DFT results

formula	symmetry	case	measured	method	remark	result
Bi2In3S7	Cmc21	-	-	r²SCAN+rVV10	-	B0 60 GPa
La7Al8ThO24	R32	-	-	r2SCAN	-	computed band gap 0.00 eV
SbSBr	Pnma	-	volume = 26.18 Å³/atom (diffraction)	r²SCAN+rVV10	-	average volume per atom 26.9 Å³/atom
Cu28Be3Ge5	Cm	-	-	r2SCAN	-	net magnetic moment μ 0.00 μB per atom
Sr2NiNbO6	I4/m	(1 0 0) face	-	r2SCAN	-	E_surf 1.29 J/m²
Bi12MoSb11Te36	P1	-	-	r²SCAN+rVV10	-	average volume per atom 33.8 Å³/atom
Mg2HfIr2	I4/mmm	-	-	r2SCAN	-	net magnetic moment μ 0.00 μB per atom
KY6Si7	Cmcm	-	-	r2SCAN	-	shear modulus 45 GPa; Young's modulus E 107 GPa
RbTlPdI4	Pmmm	-	-	vdW-DF-cx	-	ΔHf -0.66 eV per atom
KBe6I13	R-3	(02-21) face	-	the study of adsorption in HSE06 (starting from r²SCAN+rVV10's structures)	-	HSE06 adsorption energy of CO -0.59 eV
Na3Be2ZnP3	P-62m	(0001) face	-	r2SCAN	may be polar	E_surf 1.00 J/m²
(CPSF6)(C2PF6)(C2SF6)14	Pm	-	-	r²SCAN+rVV10	-	crystal density 2.43 g cm⁻³; E_compound − E_competing phases 570 meV/atom; cohesive energy (E_coh) 3.81 eV per atom
Zr12Co15Al32	P4/mmm	-	-	r2SCAN	-	net magnetic moment μ 0.15 μB per atom
Y3ScAl4O12	Pm	-	-	r2SCAN	-	net magnetic moment μ 0.00 μB per atom
TaCo6Be	Fm-3m	-	-	r2SCAN	-	net magnetic moment μ 0.89 μB per atom
Ta6Ni16Ge3Si4	I4/mmm	interstitial C	-	r2SCAN	-	binding energy (BE) of one additional C atom 2.31 eV; ΔV on adding one C atom 1.0 Å3; change in total magnetic moment of the cell on adding one C atom 0.95 Bohr magnetons
La2CeYTi2O10	Pm	-	-	r2SCAN	-	average volume per atom 14.8 Å³/atom
BaBeO2	I-42d	(213) surface	-	r2SCAN	perhaps lowered by a distortion	E_surf 0.26 J/m²
NaCuS	P63/mmc	-	-	r2SCAN	-	shear modulus 29 GPa; Young's modulus E 73 GPa
NaY2S3	P-3m1	-	-	r2SCAN	-	B0 60 GPa
Nb6AlBi	P4/mmm	-	-	r2SCAN	-	average volume per atom 19.6 Å³/atom
Cs4Li3AlAs2Te2	Pccm	-	-	HSE06	-	computed band gap 2.31 eV
Sc15N17	P4/mmm	-	-	r²SCAN+rVV10	-	average volume per atom 11.7 Å³/atom
Ca5Pd2Ge	I4/mcm	-	-	r2SCAN	-	crystal density 3.81 g cm⁻³; E_compound − E_competing phases 29 meV/atom; cohesive energy (E_coh) 3.44 eV per atom; total density of states (TDOS) at EF 0.51 per eV per atom